crystal & symmetry & case & experimental value & theory & remark & result \\
\hline
In$_{4}$Ga$_{4}$Se$_{7}$Te & Pm, No. 6 & neutral missing indium atom (site 3 of 4), 32-atom simulation cell & - & HSE06+D3(BJ) & - & calculated largest eigenvalue gap in the neighborhood of the Fermi level 1.295 eV; calculated E$_{gap}$ (HOMO-LUMO) 0.000 eV \\
SnGe$_{7}$SeTe$_{7}$ & P1, No. 1 & - & - & TASK & - & calculated largest eigenvalue gap in the neighborhood of the Fermi level 0.312 eV; calculated E$_{gap}$ (HOMO-LUMO) 0.312 eV \\
CuAlSnSe$_{4}$ & Imma, No. 74 & mercury substituting for copper, 1 of 4 replaced & undoped CuAlSnSe4 (tetragonal): band gap 1.9 eV & DFT-HSE06 & - & calculated largest eigenvalue gap in the neighborhood of the Fermi level 0.533 eV; calculated E$_{gap}$ (HOMO-LUMO) 0.000 eV \\
BaSrSi & F-43m, No. 216 & neutral missing barium atom, 24-atom simulation cell & - & r²SCAN+D4 & doubtful: the moment doesn't fit the electron count, so bands are partly filled on this k-mesh & calculated largest eigenvalue gap in the neighborhood of the Fermi level 0.516 eV; calculated E$_{gap}$ (HOMO-LUMO) 0.000 eV \\
HgZnS2 & P-4m2 & Ga substituting for Hg, 1 in 8 & - & DFT-r2SCAN & - & calculated largest eigenvalue gap in the neighborhood of the Fermi level 0.957 eV; calculated E$_{gap}$ (HOMO-LUMO) 0.000 eV \\
SiP$_{2}$ & - & germanium substituting for phosphorus (site 2 of 4) in a sheet, 1 of 32 replaced & - & DFT-HSE06 & - & calculated largest eigenvalue gap in the neighborhood of the Fermi level 0.900 eV; calculated E$_{gap}$ (HOMO-LUMO) 0.854 eV; total spin moment m$_{s}$ of the cell 1 μB; largest single-site spin moment (m$_{max}$) 0.248 μB \\
Sc$_{2}$S$_{2}$Se & Immm, No. 71 & phosphorus substituting for selenium, 1 of 7 replaced & - & B1WC & - & calculated largest eigenvalue gap in the neighborhood of the Fermi level 1.324 eV; calculated E$_{gap}$ (HOMO-LUMO) 1.324 eV; total spin moment m$_{s}$ of the cell 1 μB \\
Ba$_{3}$SiO$_{5}$ & I4/mcm, No. 140 & platinum substituting for silicon, 1 of 4 replaced & - & AM05 & - & calculated largest eigenvalue gap in the neighborhood of the Fermi level 1.795 eV; calculated E$_{gap}$ (HOMO-LUMO) 0.106 eV \\
kesterite Cu2ZnGeS4 & I-4 & - & band gap 2.25 eV (single crystal, spectroscopic ellipsometry at room temperature) & DFT (LDA) & - & calculated largest eigenvalue gap in the neighborhood of the Fermi level 0.631 eV; calculated E$_{gap}$ (HOMO-LUMO) 0.631 eV \\
Hf3Zr2S9Te & - & sheet & - & DFT-HSE06 & - & calculated largest eigenvalue gap in the neighborhood of the Fermi level 0.804 eV; calculated E$_{gap}$ (HOMO-LUMO) 0.804 eV \\
CdZnSi$_{2}$As$_{4}$ & I-4, No. 82 & - & - & DFT-PBEsol & - & calculated largest eigenvalue gap in the neighborhood of the Fermi level 0.835 eV; calculated E$_{gap}$ (HOMO-LUMO) 0.835 eV \\
rhombohedral KNbO$_{3}$ & R3m, No. 160 & nickel substituting for niobium, 11.1% Ni-doped & - & DFT-HSE06 & doubtful & calculated largest eigenvalue gap in the neighborhood of the Fermi level 1.750 eV; total spin moment m$_{s}$ of the cell 0.987 μB \\
ZrBrCl & - & neutral chlorine-on-bromine antisite defect in a sheet, 36-atom simulation cell & - & DFT-HSE06 & - & calculated largest eigenvalue gap in the neighborhood of the Fermi level 1.513 eV; calculated E$_{gap}$ (HOMO-LUMO) 1.513 eV \\
CoAl$_{2}$TeO$_{8}$ & Cmmm, No. 65 & - & - & DFT-r2SCAN & - & calculated largest eigenvalue gap in the neighborhood of the Fermi level 0.547 eV; calculated E$_{gap}$ (HOMO-LUMO) 0.547 eV \\
HgZn2SeTe2 & Pm & neutral Te vacancy (site 2 of 4), 24-atom cell & - & DFT-HSE06 & - & calculated largest eigenvalue gap in the neighborhood of the Fermi level 1.330 eV; calculated E$_{gap}$ (HOMO-LUMO) 1.330 eV \\
Ba$_{2}$Ag$_{2}$SeTeF$_{2}$ & P4mm, No. 99 & bismuth substituting for selenium, 1 of 4 replaced & - & DFT (LDA) & - & calculated largest eigenvalue gap in the neighborhood of the Fermi level 0.881 eV; calculated E$_{gap}$ (HOMO-LUMO) 0.000 eV \\
Mg$_{2}$SiO$_{4}$ & Cmc2$_{1}$, No. 36 & titanium substituting for silicon, 1 of 10 replaced & undoped Mg2SiO4 (forsterite, Pnma): band gap 8.8 eV (298 K, approximate value) & DFT-HSE06 & - & calculated largest eigenvalue gap in the neighborhood of the Fermi level 4.596 eV; calculated E$_{gap}$ (HOMO-LUMO) 4.596 eV \\
RbNaMg$_{2}$P$_{2}$ & P4mm, No. 99 & - & - & Hartree-Fock & - & calculated largest eigenvalue gap in the neighborhood of the Fermi level 6.763 eV; calculated E$_{gap}$ (HOMO-LUMO) 6.763 eV \\
Ga2Al2BAs5 & Cm & - & - & DFT-HSE06 & - & calculated largest eigenvalue gap in the neighborhood of the Fermi level 1.490 eV; calculated E$_{gap}$ (HOMO-LUMO) 1.490 eV \\
SrP$_{2}$ & P2$_{1}$/c, No. 14 & antimony substituting for phosphorus (site 2 of 3), 1 of 24 replaced & undoped SrP2 (P21/c): band gap 1.3 eV (UV-vis spectroscopy) & DFT-r2SCAN & - & calculated largest eigenvalue gap in the neighborhood of the Fermi level 1.000 eV; calculated E$_{gap}$ (HOMO-LUMO) 1.000 eV \\
PbTe2 & Pa-3 & neutral Te vacancy, 24-atom cell & - & mTASK & - & calculated largest eigenvalue gap in the neighborhood of the Fermi level 0.937 eV; calculated E$_{gap}$ (HOMO-LUMO) 0.937 eV \\
Li$_{2}$PbSnS$_{2}$Se$_{2}$ & C2, No. 5 & neutral missing sulfur atom, 32-atom simulation cell & - & PBE0 & - & calculated largest eigenvalue gap in the neighborhood of the Fermi level 2.969 eV; calculated E$_{gap}$ (HOMO-LUMO) 2.969 eV \\
Cd$_{7}$HgS$_{4}$Se$_{4}$ & P1, No. 1 & neutral missing selenium atom (site 2 of 4), 32-atom simulation cell & - & HSEsol & - & calculated largest eigenvalue gap in the neighborhood of the Fermi level 1.688 eV; calculated E$_{gap}$ (HOMO-LUMO) 1.688 eV \\
Cs3FeBr5 & I4/mcm & - & - & SOGGA & - & calculated largest eigenvalue gap in the neighborhood of the Fermi level 1.577 eV; calculated E$_{gap}$ (HOMO-LUMO) 0.000 eV \\